Calculated properties

r2SCAN+rVV10 gives KGdTe2 (space group R-3m) a maximum atomic magnetic moment μ_max of 7.03 Bohr magnetons, a spontaneous magnetization of 0.00 T and an energy of the lowest non-ferromagnetic order relative to the ferromagnetic state of -1 meV per magnetic atom.
r2SCAN+rVV10 gives trigonal HgRe2O8 (space group P-3) a mean atomic volume of 17.3 Å^3/atom.
r2SCAN+rVV10 gives Cs3FeO3 (space group C2/m) (element: Cs) an average binding energy of interstitial Cs of -0.25 eV per atom, a volume increase of the Cs-filled structure relative to the unfilled host of 37.4 %, a cesium uptake in atoms per formula unit of 1 and an energy above the convex hull of competing phases when fully loaded with cesium of 52 meV atom⁻¹.
PBE gives orthorhombic Li2SiS3 (space group Cmc21) a computed Eg (direct) of 3.19 eV.
r2SCAN+U predicts that monoclinic Li2V(PO4)F2 (space group C2) (remark: the magnetic order is undecided) has a net magnetic moment μ of 0.00 Bohr magnetons per atom.
the filling of voids (a learned potential's choice of filling) predicts that Sr2Bi (space group I4/mmm) (element: F) has a fluorine uptake in atoms per formula unit of 1.
r2SCAN gives cubic Ti2VAl (space group Fm-3m) a net magnetic moment μ of 0.44 Bohr magnetons per atom.
Experiment gives MnSb2O6 (P-31m) a saturation moment per atom of 0.5444 μB (powder, in a saturating field, 2.4 K, pulsed-field magnetisation up to 25 T). Experiment gives MnSb2O6 (P321) an ordered moment of 4.12 μB (for Mn, 6 K, neutron powder diffraction). r2SCAN+U+rVV10 predicts that trigonal manganese antimonate (space group P-31m) has a maximum atomic magnetic moment μ_max of 4.34 Bohr magnetons, a spontaneous magnetization of 0.00 T and an energy of the lowest non-ferromagnetic order relative to the ferromagnetic state of -4 meV per magnetic atom.
r2SCAN gives Hf2Ni2Sn (space group P-3m1) a formation energy per atom of -0.40 eV per atom.
r2SCAN gives hexagonal Ni6Ge2P (space group P-6) a net magnetic moment μ of 0.00 Bohr magnetons per atom.
PBEsol gives cubic Rb2LiRhBr6 (space group Fm-3m) a formation energy per atom of -1.15 eV per atom.
PBE gives hexagonal Li2Rh2Be15 (space group P-6m2) a net magnetic moment μ of 0.00 Bohr magnetons per atom.
r2SCAN+rVV10 predicts that rhombohedral YAgS2 (space group R-3m) has a mean atomic volume of 21.1 Å^3/atom.
r2SCAN predicts that ZnAlPSe (space group Pmn21) has a r2SCAN electronic dielectric constant of 6.74.
r2SCAN+rVV10 predicts that orthorhombic TlZnCl3 (space group Cmcm) has a mean atomic volume of 23.2 Å^3/atom.
r2SCAN gives chalcopyrite BeCN2 a shear elastic modulus of 308 GPa and a Young modulus of 706 GPa.